{"compound": "B2 VRu", "space_group": "Pm-3m, no. 221", "system": "+3% biaxial strain in the (110) plane", "method": "SevenNet-l3i5 (machine-learned potential)", "atomic volume [Å³ per atom]": 14.0, "expt.": "unstrained VRu (Pm-3m): volume 13.37 Å³/atom (diffraction)"}
{"compound": "NiCuSn4", "space_group": "P4/mmm, no. 123", "system": "+2.4% shear strain between [110] and [001]", "method": "rSCAN", "density of states within about 0.2 eV of the Fermi energy [states/eV per atom]": 0.347}
{"compound": "Nb2Ni3", "space_group": "Immm, no. 71", "method": "MACE-MPA-0 (machine-learned potential)", "lowest zone-center optical phonon frequency (negative if imaginary) [cm⁻¹]": 66.43}
{"compound": "Ti3PbB", "space_group": "Pm-3m", "method": "PET-OMat-S (machine-learned potential)", "lowest zone-center optical phonon frequency (negative if imaginary) [cm⁻¹]": 134.5}
{"compound": "L1₂-ordered Pd3Ag", "method": "vdW-DF2", "lowest zone-center optical phonon frequency (negative if imaginary) [cm⁻¹]": 109.9}
{"compound": "r-BN", "space_group": "R3m, no. 160", "system": "at 3 GPa", "method": "sX-LDA", "calculated lowest direct band-gap energy E_dir [eV]": 5.928, "expt.": "BN (hexagonal (layered), P63/mmc): smallest direct gap 6.42 eV (film, 300 K, photocurrent excitation spectroscopy)"}
{"compound": "TaWN", "space_group": "P31m, no. 157", "method": "HSE", "calculated Eg [eV]": 0.00}
{"compound": "Ni3Al", "space_group": "Fm-3m, no. 225", "method": "rev-vdW-DF2", "atomic volume [Å³ per atom]": 11.2}
{"compound": "Li2SnGeSe2S2", "space_group": "Fmm2, no. 42", "method": "GGA-PBEsol", "remark": "without LO-TO splitting", "highest Γ-point phonon frequency [cm⁻¹]": 378}
{"compound": "HfZrZn", "space_group": "P63/mmc, no. 194", "method": "PET-OMat-S (machine-learned potential)", "stiffness matrix element C44 [GPa]": 47.77, "Poisson's ratio from the Hill-averaged bulk and shear moduli": 0.310, "longitudinal wave velocity of the polycrystalline aggregate [km/s]": 3.993, "aggregate shear-wave velocity VS [km/s]": 2.095, "Debye temperature from elastic wave velocities [K]": 257.8}
{"compound": "MgSc2Zr", "space_group": "P4/mmm", "method": "LDA", "lowest zone-center optical phonon frequency (negative if imaginary) [cm⁻¹]": 141.9}
{"compound": "Ge3STe5", "space_group": "P3m1, no. 156", "system": "on the lattice of Zr3STe5", "method": "r2SCAN+rVV10", "density of states within about 0.2 eV of the Fermi energy [states/eV per atom]": 0.562}